Calculated properties

## GaBN2 in R3m
PBEsol results
S-wave velocity of the polycrystalline material: 5.051 km/s
elastic-constant Debye temperature TD: 817.9 K

## Ge₂SSeTe₂ in P2, #3
PBEsol+SOC results
theoretical bandgap energy: 0.36 eV

## Sr2Ca2SiGe in Imma, +3% biaxial strain in the (001) plane
r²SCAN results
CBM effective mass: 0.34 m_0

## Sc-Pd-Ga-Sn compound Sc₃Pd₂GaSn₃ in P-6, #174
r²SCAN results
heat of formation: -0.74 eV atom⁻¹

## Mg-Ti-Cu-Ga compound MgTiCuGa in Pmmm, #47
PET-OMat-S (machine-learned potential) results
remark: without LO-TO splitting
highest Γ-point phonon frequency: 307 cm⁻¹

## Zr-Nb-Mn compound ZrNbMn₂ in P4/mmm, #123
MGGAC results
remark: doubtful
Fermi velocity averaged over the Fermi surface: 4.493 10⁵ m/s

## Au-Cu-Sn compound Au₄CuSn₄ in I-42m, #121
MACE-MPA-0 (machine-learned potential) results
C44: 5.73 GPa
VRH Poisson's ratio: 0.432
longitudinal wave speed cL in a polycrystal: 2.667 km/s
S-wave velocity of the polycrystalline material: 0.921 km/s
elastic-constant Debye temperature TD: 109.9 K

## Ba₂CN₂H₂ in P-3m1, #164
HSE06 results
heat of formation: -0.75 eV atom⁻¹

## Ni5Co2Cu4 in Cm
MACE-MPA-0 (machine-learned potential) results
heat of formation: 0.06 eV atom⁻¹

## Ti-Mo-Co compound TiMo₄Co in C2/m, #12, lattice parameters set to TiMo₄Al values
PBEsol results
theoretical bandgap energy: 0.00 eV

## Nb-Mo compound NbMo in Pm-3m, #221
AM05 results
remark: doubtful: it includes the strain energy of another functional's geometry
energy relative to the Imm2 phase: -27.63 meV/atom

## SO₂ in Aea2, #41
PBEsol+D3(BJ) results
remark: doubtful: it includes the strain energy of another functional's geometry
heat of formation: -1.12 eV atom⁻¹

## Ti4CrMoCo2 in P4/mmm
PBEsol results
S-wave velocity of the polycrystalline material: 3.027 km/s
elastic-constant Debye temperature TD: 425.1 K

## Ni₂Pd₄Ge₃ (nickel palladium germanide) in Amm2, #38, (001) in-plane biaxial strain of -2%
MACE-MPA-0 (machine-learned potential) results
V/N: 14.3 Å^3/atom

## V5S4 in I4/m
PBEsol results
V/N: 13.7 Å^3/atom
experiment: volume = 14.47 Å³/atom (diffraction)

## AgAsF₄ in Pmn2₁, #31, lattice parameters set to AgSbF₄ values
PBEsol results
remark: doubtful
directionally averaged hole effective mass (harmonic mean): 3.890 m_0